Simulation summary

| compound | space group | method | remark | ω_max(Γ) [1/cm] | expt. |
|---|---|---|---|---|---|
| tetragonal SrBaF₄ | #141 | r²SCAN | without LO-TO splitting | 335 | - |
| orthorhombic Sn₂Ba₃O₇ | #65 | r2SCAN+rVV10 | has imaginary modes; without LO-TO splitting | 705 | - |
| orthorhombic GaTeF | #58 | r2SCAN+rVV10 | without LO-TO splitting | 592 | - |
| monoclinic V₄SrO₈ | #12 | r2SCAN+U | has imaginary modes; without LO-TO splitting | 663 | - |
| demicheleite-(Cl) (BiSCl) | Pnma | r2SCAN+rVV10 | without LO-TO splitting | 304 | - |
| rhombohedral Mo₆CaS₈ | #148 | r²SCAN | without LO-TO splitting | 437 | - |
| orthorhombic NbCuCs₂Se₄ | #70 | r2SCAN+rVV10 | without LO-TO splitting | 326 | - |
| Tm2SiO5 | P21/c | r²SCAN | without LO-TO splitting | 1033 | - |
| orthorhombic MnY₂SbO₇ | #74 | r2SCAN+U | without LO-TO splitting | 769 | - |
| CNAS (NbAl₃Ca₃Si₂O₁₄) | - | r²SCAN | without LO-TO splitting | 998 | - |
| orthorhombic ZnSiO₃ | #72 | r²SCAN | without LO-TO splitting | 1091 | - |
| rhombohedral PtSe₂ | #166 | r2SCAN+rVV10 | without LO-TO splitting | 235 | - |
| cubic AlIn₃P₄ | #215 | r²SCAN | without LO-TO splitting | 394 | - |
| rhombohedral K₃SbSe₄ | #161 | r2SCAN+rVV10 | without LO-TO splitting | 260 | - |
| zinc-blende ZnS | #216 | r²SCAN | without LO-TO splitting | 273 | highest zone-centre phonon 277 cm⁻¹ (Raman scattering at room temperature) |
| orthorhombic HfLiRbS₃ | #63 | r²SCAN | without LO-TO splitting | 518 | - |
| orthorhombic Mn₂Cu₃Sr₄O₄S₄ | #72 | r²SCAN | has imaginary modes; without LO-TO splitting | 526 | - |
| monoclinic ZrSe₂ | #11 | r²SCAN | without LO-TO splitting | 238 | - |
| paraelectric NbLiO₃ | - | r²SCAN | has imaginary modes; without LO-TO splitting | 883 | NbLiO3 (R-3): highest zone-centre phonon 738 cm⁻¹ (powder, Raman scattering) |
| triclinic MgNa₃HP₂O₈ | #2 | r²SCAN | has imaginary modes; without LO-TO splitting | 1567 | - |
| Cr4Zr3NbF24 | Pm | r2SCAN+U | has imaginary modes; without LO-TO splitting | 644 | - |
| monoclinic UCsCl₄ | #15 | r2SCAN+U | without LO-TO splitting | 255 | - |
| tetragonal ZrHf₂GeO₈ | #121 | r²SCAN | without LO-TO splitting | 768 | - |
| TaP | I41md | r²SCAN | without LO-TO splitting | 412 | highest zone-centre phonon 411 cm⁻¹ (single crystal, Raman at room temperature) |